First-principles data

When monoclinic Br4 Hg1 Tl2 [C2/m, #12] is calculated with DFT-r2SCAN, the atomic volume is 34.9 A^3/atom.
We ran PET-OMat-S (machine-learned potential) on tetragonal Ba1 Cl1 H1 [P4/nmm, #129] and found that its atomic volume is 23.9 A^3/atom. In the lab, it shows a volume of 23.32 Å³/atom (diffraction).
When Co5Pt6Ni [Immm] is calculated with EAM (force field), the atomic volume is 12.8 A^3/atom.
We ran SevenNet-l3i5 (machine-learned potential) on monoclinic Mo5 Ti3 [C2/m, #12] and found that its atomic volume is 15.9 A^3/atom.
When orthorhombic Gd1 In1 Ni2 Pd2 [Imm2, #44] is calculated with DFT-PBEsol, the atomic volume is 15.9 A^3/atom.
When tetragonal Ni2 Sc1 Zr2 [P4/mbm, #127] is calculated with r2SCAN+rVV10, the atomic volume is 17.5 A^3/atom.
When orthorhombic Au1 Ba1 In2 Si1 [Fmm2, #42] is calculated with DFT-r2SCAN, the atomic volume is 25.3 A^3/atom.
When Ca3Au6Si2Ge4 [Fmm2] is calculated with DFT-PBEsol, the atomic volume is 19.7 A^3/atom.
When tetragonal Al1 Rh8 [I4/mmm, #139] is calculated with DFT-PBEsol, the atomic volume is 13.5 A^3/atom.
We ran SevenNet-0 (machine-learned potential) on orthorhombic Pd5 V1 [Cmmm, #65] and found that its atomic volume is 15.0 A^3/atom.
We ran DFT-r2SCAN on monoclinic Hf1 Mo1 O5 [Pm, #6] and found that its atomic volume is 12.9 A^3/atom.
We ran DFT-HSE06 on monoclinic Bi1 P1 Sn1 Zn1 [Cc, #9] and found that its atomic volume is 27.9 A^3/atom.
We ran DFT-PBEsol on monoclinic Cu2 Mn1 Rb2 Te4 [C2/m, #12] and found that its atomic volume is 28.8 A^3/atom.
When orthorhombic ordered Sr2Sn0.5Si0.5O4 [F222, #22] is calculated with DFT-PBEsol, the atomic volume is 16.3 A^3/atom.
We ran DFT-HSE06 on Ba2CdAs2 [Ibam] and found that its atomic volume is 32.8 A^3/atom. In the lab, Ba2CdAs2 (Cmc21) shows a volume of 32.18 Å³/atom (150 K, diffraction).
When orthorhombic O2 Sn2 Ti5 V1 [Amm2, #38] is calculated with DFT-PBEsol, the atomic volume is 14.4 A^3/atom.
We ran DFT-PBEsol on hexagonal Al3 Cu2 Rh1 Sc3 [P-62m, #189] and found that its atomic volume is 16.5 A^3/atom.
When cubic Fe1 Ir1 Ta6 [Pm-3, #200] is calculated with DFT-PBEsol, the atomic volume is 16.3 A^3/atom.
We ran PET-OMat-S (machine-learned potential) on tetragonal Ge1 S1 Y1 [I4/mmm, #139] and found that its atomic volume is 21.1 A^3/atom.
We ran DFT-r2SCAN on rhombohedral Se1 Te2 Zr3 [R32, #155] and found that its atomic volume is 22.9 A^3/atom.
When CdAs2 [Pna21] is calculated with SevenNet-l3i5 (machine-learned potential), the atomic volume is 28.7 A^3/atom.
We ran MACE-MPA-0 (machine-learned potential) on PtAuMg2 [R-3m] and found that its atomic volume is 17.6 A^3/atom.
When triclinic ordered OsSbTe0.75S0.25 [P1, #1] is calculated with DFT-r2SCAN, the atomic volume is 21.6 A^3/atom.
When SrO3 [Aea2] is calculated with MACE-MPA-0+D3(BJ) (machine-learned potential), the atomic volume is 14.5 A^3/atom.